Formula	Space group	System	measured	Theory	Remark	Result
tungstenite (WS$_2$)	P6$_3$/mmc, no. 194	+1.5% biaxial strain in the (0001) plane	unstrained WS2 (P63/mmc): volume = 17.68 Å³/atom (diffraction)	MACE-MPA-0+D3(BJ) (machine-learned potential)	-	average volume per atom 18 Å^3/atom
ZrZnIn$_2$	P4/mmm, no. 123	-	-	r2SCAN	-	lowest zone-center optical phonon frequency (negative if imaginary) 107.7 1/cm
ordered Ba$_{0.125}$Sr$_{0.875}$Sn$_2$	Pm, no. 6	-	-	HSE06	doubtful: the cells may differ in a second way, such as a distortion that only some of them made, so their differences needn't come from the stated change	calculated electronic band gap 0.0 eV
MgPb$_2$SnSe$_4$	C2/m, no. 12	at 1 GPa	-	r2SCAN	-	average volume per atom 26 Å^3/atom
CuNbO$_3$	C2/m, no. 12	-3% biaxial strain in the (100) plane	-	r2SCAN	-	maximum distance from O to its first-shell neighbors 2.037 Å; perpendicular strain ε$_⊥$ along the (100) normal 1.157 %
SrZn3Al4	P4/mmm	-	-	HSEsol	-	calculated electronic band gap 0.0 eV
Hf2ZrTiS4Se4	C2/m	-	-	HSE06+D3(BJ)	doubtful: the cell and its end members may not have kept one structure	ΔE$_{mix}$ vs. P2/m HfZrS$_2$Se$_2$ and P2/m HfTiS$_2$Se$_2$ 5.880 meV atom⁻¹
Zr$_2$IrCo$_3$	R$\bar{3}$m, no. 166	-	-	HSE06	-	formation energy -0.1 eV/atom
ordered Hg$_{0.25}$Zn$_{0.75}$Se$_{0.25}$Te$_{0.75}$	R3m, no. 160	at 1 GPa	-	r2SCAN	-	lowest zone-center optical phonon frequency (negative if imaginary) 19.94 1/cm
Rb$_2$MnCl$_4$	I4/mmm, no. 139	-	ordered moment = 4.4 μB (tetragonal, for Mn, 4.2 K)	r2SCAN	-	largest atomic spin magnetic moment 4.513 Bohr magnetons
TiZrHfS6	Cm	-	-	r2SCAN+D3(BJ)	-	direction-averaged hole mass m$_h$ (harmonic mean) 0.713 m0; ω$_{max}$(Γ) of the simulation cell 354.6 1/cm
SiGe	Imm2	-	-	TASK	-	calculated minimum vertical band gap 0.898 eV
Mn2YO6	P-31m	-	-	PBEsol	-	elastic modulus C$_{13}$ 121.3 GPa; elastic modulus C$_{33}$ 210.3 GPa; elastic modulus C$_{44}$ 74.22 GPa; largest atomic spin magnetic moment 2.075 Bohr magnetons; Hill-averaged Poisson ratio 0.328; longitudinal sound speed in the polycrystalline material 7.304 km s⁻¹
CaCdZnO$_3$	P2$_1$/m, no. 11	-	-	HSEsol	-	calculated electronic band gap 2.8 eV
ZrTiAgIn	P4mm	-	-	LDA	doubtful: it includes the strain energy of another functional's geometry	formation energy -0.2 eV/atom
Bi$_2$Te$_3$	C2/m, no. 12	-	-	rVV10	-	ω$_{max}$(Γ) of the simulation cell 132.9 1/cm